With PET-OMat-S+D3(BJ) (machine-learned potential), we obtain for tellurium-I (-3% uniaxial strain parallel to [1-100]) (remark: without LO-TO splitting) a highest zone-center phonon frequency of 135 cm-1. When unstrained Te (P3221) is measured, the highest zone-centre phonon is 142 cm⁻¹ (Raman). Calculations on GaAlSbBi (P3m1) (biaxial ε∥ = -1.5%, (0001) plane) with PBE (remark: without LO-TO splitting) yield a highest zone-center phonon frequency of 304 cm-1. With PET-OMAD-S (machine-learned potential), we obtain for W₂Rh₂C (R-3m) (remark: without LO-TO splitting) a highest zone-center phonon frequency of 742 cm-1. Calculations on Sr₂RuZrO₆ (P4/mmm) with MACE-MPA-0 (machine-learned potential) (remark: without LO-TO splitting) yield a highest zone-center phonon frequency of 713 cm-1. With PET-MAD-S 1.6 (machine-learned potential), we obtain for SiGeO₄ (I4₁md) (-2% uniaxial strain parallel to [001]) (remark: without LO-TO splitting) a highest zone-center phonon frequency of 903 cm-1. Calculations on ZrSiO4 (Cmmm) (on the lattice of ZrGeO4) with PBEsol (remark: without LO-TO splitting) yield a highest zone-center phonon frequency of 746 cm-1. When unstrained ZrSiO4 (zircon, tetragonal, I41/amd) is measured, the highest zone-centre phonon is 1008 cm⁻¹ (Raman spectroscopy). With PET-MAD-S 1.6 (machine-learned potential), we obtain for tungsten triselenide (P4/ncc) (remark: without LO-TO splitting) a highest zone-center phonon frequency of 343 cm-1. Calculations on 4H-germanium (P6₃/mmc) ((0001) biaxial strain, ε∥ = +2.4%, ε⊥ = 0) with Tersoff (force field) (remark: without LO-TO splitting) yield a highest zone-center phonon frequency of 316 cm-1. When Ge (Fd-3m) is measured, the highest zone-centre phonon is 300 cm⁻¹ (at room temperature, by Raman spectroscopy, on intrinsic Ge).